We ran MACE-MPA-0 (machine-learned potential) on UV2 (Fd-3m) and found that its lowest zone-center optical phonon frequency (negative if imaginary) is 47.59 1/cm.
When scheelite-type calcium wolframate is calculated with DFT (PBEsol), the GH is 28.71 GPa, the Young's modulus (Voigt–Reuss–Hill average) is 77.09 GPa, the elastic stiffness constant C11 is 142.8 GPa, the elastic stiffness constant C12 is 70.61 GPa and the elastic stiffness constant C13 is 45.93 GPa. In experiments on it, the shear modulus is 37.4 GPa (scheelite, single crystal, 298 K, isotropic average), the Young's modulus is 96 GPa, the C11 is 150.6 GPa (4.2 K, ultrasound velocities), the C12 is 65.2 GPa (1.5 K, ultrasound velocities) and the C13 is 50.4 GPa (single crystal, 293 K).
When Co9AgCu2 (P-1, #2) (ordering with P-1 symmetry, 67% of pairs unlike) is calculated with r2SCAN meta-GGA, the electronic density of states near the Fermi level (within about 0.4 eV) is 0.799 states/eV per atom, the spin polarization around the Fermi energy is -68.36 % and the maximum site-projected spin moment is 1.991 μ_B.
When LaCu2Ga2 (P4/nmm, #129) (in the LaIr2Ga2 lattice) is calculated with r2SCAN meta-GGA, the calculated electronic band gap is 0.00 eV.
When GaNbF8 (Cmmm) is calculated with GW (G₀W₀@PBEsol), the calculated min. direct gap is 7.809 eV and the median energy of optical excitations is 15.54 eV.
When CaH2 (Fm-3m) (-1% biaxial strain in the (001) plane) is calculated with DFT-LDA, the volume per atom is 12.3 A^3/atom. When unstrained CaH2 (Pnma) is measured, the volume is 12.25 Å³/atom (150 K, diffraction).
We ran DFT (PBEsol) on TaVB4 (Pmma, #51) and found that its electronic density of states near the Fermi level (within about 0.4 eV) is 0.395 states/eV per atom, its GH is 229.9 GPa, its Young's modulus (Voigt–Reuss–Hill average) is 551.6 GPa, its ν (Hill average) is 0.200, its vL (polycrystal) is 8.230 km/s and its transverse sound velocity vt of the polycrystalline aggregate is 5.042 km/s.
When PbSnO3 (I4/mcm) (-1.5% biaxial strain in the (001) plane) is calculated with HSE06 hybrid DFT, the (001) out-of-plane strain is 1.328 %.
When Cr2TiNbN4 (Cm) is calculated with PBEsol+DMFT, the highest long-lived on-site d-electron moment in the paramagnetic (PM) phase is 2.614 μ_B and the largest instantaneous d-shell magnetic moment is 2.893 μ_B.
We ran optB88-vdW on Hf2Zr2Se7Te (Cm) and found that its calculated electronic band gap is 0.00 eV.
We ran MACE-MPA-0 (machine-learned potential) on Nb3Co3Al2 (R32, #155) and found that its volume per atom is 14.5 A^3/atom.
We ran r2SCAN meta-GGA on C6H14CuN4O12 (P-1, #2) and found that its maximum site-projected spin moment is 0.728 μ_B.
We ran vdW-DF2 on chalcopyrite CdSiAs2 (I-42d) (-2.25% biaxial strain in the (100) plane) and found that its average electron effective mass is 0.05 m_e.
We ran HSE06 hybrid DFT on Y4PdAu2Zn (R-3m) and found that its electronic density of states near the Fermi level (within about 0.2 eV) is 0.441 states/eV per atom.
We ran rev-vdW-DF2 on SnCl3Br (Pmn21) (at 0.5 GPa) and found that its volume per atom is 31.0 A^3/atom.
When TaMoN2 (P-6m2, #187) is calculated with DFT (PBEsol), the heat of formation is -0.87 eV/atom.